{"formula": "rhombohedral V3MoO6", "sg": "No. 146", "xc": "r2SCAN meta-GGA", "volume [Å³/atom]": 10.3}
{"formula": "orthorhombic Mg6Ir", "sg": "No. 63", "xc": "DFT (PBEsol)", "volume [Å³/atom]": 20.1}
{"formula": "Fe8Co", "sg": "I4/mmm", "xc": "r2SCAN meta-GGA", "volume [Å³/atom]": 11.7}
{"formula": "orthorhombic Zr4BN2", "sg": "No. 63", "xc": "r2SCAN meta-GGA", "volume [Å³/atom]": 14.3}
{"formula": "hexagonal MgZr6Sn", "sg": "No. 187", "xc": "r2SCAN meta-GGA", "volume [Å³/atom]": 22.4}
{"formula": "orthorhombic ScSbSe3", "sg": "No. 62", "xc": "r2SCAN+rVV10", "volume [Å³/atom]": 26.2}
{"formula": "tetragonal MgHfSb", "sg": "No. 139", "xc": "r2SCAN meta-GGA", "volume [Å³/atom]": 23.0}
{"formula": "triclinic Ca16Sn15O46(CO2)", "sg": "No. 2", "xc": "r2SCANh", "volume [Å³/atom]": 12.3}
{"formula": "tetragonal Pt8Al", "sg": "No. 139", "xc": "r2SCAN meta-GGA", "volume [Å³/atom]": 15.0}
{"formula": "orthorhombic lead cyanamide", "sg": "No. 62", "xc": "r2SCAN+rVV10", "volume [Å³/atom]": 15.5, "experiment": "PbCN2 (Pna21): volume = 15.75 Å³/atom (diffraction)"}
{"formula": "tetragonal Na2MgBr4", "sg": "No. 139", "xc": "r2SCAN+rVV10", "volume [Å³/atom]": 28.9}
{"formula": "Ga2SiSe", "sg": "I-42d", "xc": "HSE06+D3", "volume [Å³/atom]": 22.5}
{"formula": "GeS3", "sg": "P21/m", "xc": "r2SCAN+rVV10", "volume [Å³/atom]": 22.5}
{"formula": "tetragonal Cu16Fe7InSn8Se32", "sg": "No. 121", "xc": "r2SCAN meta-GGA", "volume [Å³/atom]": 23.2}
{"formula": "orthorhombic Fe12SiB5", "sg": "No. 71", "xc": "r2SCAN meta-GGA", "volume [Å³/atom]": 9.7}
{"formula": "α-Ga2O3", "sg": "R-3c", "xc": "r2SCAN+U", "volume [Å³/atom]": 9.6, "experiment": "Ga2O3 (C2/m): volume = 10.44 Å³/atom (273 K, diffraction)"}